rhombohedral ZrTiN2 in R-3m, #166 by LDA => a 3.088 Å, c 15.08 Å, crystal density 6.685 g/cm^3, mean distance to the closest neighbouring atom 2.156 Å, separation of the closest pair of atoms 2.130 Å
rhombohedral BiSbBr6 in R3, #146, Bi-site Si, 1 of 4 replaced by PBE+D3(BJ) => a 6.986 Å, c 19.08 Å, avg. dopant–NN distance (6 neighbors) 2.576 Å, relative change in volume per atom -2.458 %
rhombohedral HfZr2Ti2N5 in R3m, #160, N-site S (next to 3 Hf and 3 Ti), 6.67% S substitution by GGA-PBEsol => a 3.159 Å, c 38.56 Å, avg. dopant–NN distance (6 neighbors) 2.438 Å, relative change in volume per atom 3.452 %
rhombohedral CdTi2SnO6 in R3, #146, Sn-site Sb, 1 of 4 replaced by GGA-PBEsol => a 5.230 Å, c 15.78 Å, avg. dopant–NN distance (6 neighbors) 2.377 Å, relative change in volume per atom 0.969 %
orthorhombic Ge2SiC in Pmm2, #25, C-site B, 1 of 8 replaced by GGA-PBE => a 3.323 Å, lattice parameter b 3.722 Å, c 5.353 Å, avg. dopant–NN distance (4 neighbors) 2.090 Å, relative change in volume per atom 0.885 %
GeSiO4 in Cc, Al substituting for Si, 25% Al by GGA-PBE => a 11.78 Å, lattice parameter b 8.604 Å, c 5.247 Å, avg. dopant–NN distance (4 neighbors) 1.752 Å, relative change in volume per atom 4.059 %
rhombohedral GaAl in R-3m, #166 by GGA-PBE => a 2.913 Å, c 14.39 Å, crystal density 4.555 g/cm^3, mean distance to the closest neighbouring atom 2.913 Å, separation of the closest pair of atoms 2.913 Å
monoclinic CdHg2Te3 in P2, #3, Hg-site Zn (site 2 of 3), 1 of 8 replaced by LDA => a 6.409 Å, lattice parameter b 6.412 Å, c 10.12 Å, avg. dopant–NN distance (4 neighbors) 2.632 Å, relative change in volume per atom -1.779 %
rhombohedral Pb2SSe in R-3m, #166, S-site Bi, 1 of 7 replaced by GGA-PBEsol => a 4.269 Å, c 20.92 Å, avg. dopant–NN distance (6 neighbors) 3.123 Å, relative change in volume per atom 1.798 %
trigonal Co5PdNi4 in P3m1, #156, Ni-site Fe (site 2 of 4), 25% Fe substitution by GGA-PBEsol => a 2.503 Å, c 20.23 Å, avg. dopant–NN distance (12 neighbors) 2.499 Å, relative change in volume per atom 0.687 %
monoclinic Mg2CdZnS2O2 in Pm, #6, O-site N (next to 2 Mg), 25% N substitution by r²SCAN => a 5.973 Å, lattice parameter b 3.738 Å, c 6.193 Å, avg. dopant–NN distance (2 neighbors) 2.045 Å, relative change in volume per atom 1.218 %
4H-germanium by GGA-PBE => a 4.067 Å, c 13.32 Å, crystal density 5.056 g/cm^3, mean distance to the closest neighbouring atom 2.488 Å, shortest distance between non-H atoms 2.484 Å; vs measured: a = 3.99, c = 13.107 Å (4-layer polytype, powder X-ray diffraction refinement); Ge (diamond, Fd-3m): density = 5.35 g/cm³ (293 K)
monoclinic MgCdZn2O4 in Pm, #6, Zn-site Al (site 1 of 2), 1 of 8 replaced by GGA-PBE => a 5.434 Å, lattice parameter b 3.344 Å, c 5.875 Å, avg. dopant–NN distance (4 neighbors) 1.819 Å, relative change in volume per atom -0.370 %
tetragonal ZnNi2O4 in I41/a, #88, Zn-site Li, 1 of 4 replaced by GGA-PBEsol => a 5.774 Å, c 8.059 Å, avg. dopant–NN distance (4 neighbors) 1.972 Å, relative change in volume per atom -1.023 %
monoclinic Ga7AlAs8 in Pm, #6, As-site Ge (site 1 of 6), 1 of 16 replaced by r²SCAN => a 6.611 Å, lattice parameter b 7.963 Å, c 6.927 Å, avg. dopant–NN distance (4 neighbors) 2.421 Å, relative change in volume per atom 0.107 %
monoclinic TiIr3O8 in P2/m, #10 by GGA-PBE => a 4.565 Å, lattice parameter b 3.147 Å, c 9.138 Å
monoclinic Ge3Si in C2/m, #12 by GGA-PBEsol => a 14.75 Å, lattice parameter b 3.959 Å, c 6.853 Å, crystal density 4.611 g/cm^3, mean distance to the closest neighbouring atom 2.416 Å, lattice angle β of the conventional cell 117.7 °
monoclinic Hf4CN3 in C2/m, #12 by r²SCAN => a 5.568 Å, lattice parameter b 3.216 Å, c 10.64 Å, crystal density 13.59 g/cm^3, mean distance to the closest neighbouring atom 2.259 Å, avg. distance from Hf to its 6 NNs 2.272 Å
orthorhombic MgCoGeO4 in Imma, #74, Mg-site In, 1 of 4 replaced by GGA-PBEsol => a 5.899 Å, lattice parameter b 5.995 Å, c 8.422 Å, avg. dopant–NN distance (6 neighbors) 2.143 Å, relative change in volume per atom 3.511 %
InGa4Sb5 in R3m by GGA-PBEsol => a 4.381 Å, c 53.71 Å, crystal density 5.595 g/cm^3, mean distance to the closest neighbouring atom 2.661 Å, separation of the closest pair of atoms 2.641 Å
monoclinic ScAlN2 in Cm, #8 by GGA-PBEsol => a 5.937 Å, lattice parameter b 10.25 Å, c 4.653 Å, crystal density 3.516 g/cm^3, mean distance to the closest neighbouring atom 1.940 Å, lattice angle β of the conventional cell 90.05 °
orthorhombic tungsten dichloride dioxide (WO2Cl2) in Pmc21, #26 by rev-vdW-DF2 => a 8.002 Å, lattice parameter b 3.870 Å, c 7.664 Å, crystal density 4.012 g/cm^3, mean distance to the closest neighbouring atom 1.997 Å; vs measured: WO2Cl2 (Immm): density = 4.586 g/cm³
monoclinic Pt2SSe3 in Pm, #6, Pt-site Sb (next to 2 S and 4 Se), 25% Sb substitution by r2SCAN+D3(BJ) => a 5.490 Å, lattice parameter b 3.703 Å, c 6.396 Å, avg. dopant–NN distance (6 neighbors) 2.661 Å, relative change in volume per atom 6.029 %
Ga5P2As3 in Imm2 by r²SCAN => a 3.946 Å, lattice parameter b 19.72 Å, c 5.576 Å, crystal density 4.863 g/cm^3, mean distance to the closest neighbouring atom 2.391 Å, separation of the closest pair of atoms 2.363 Å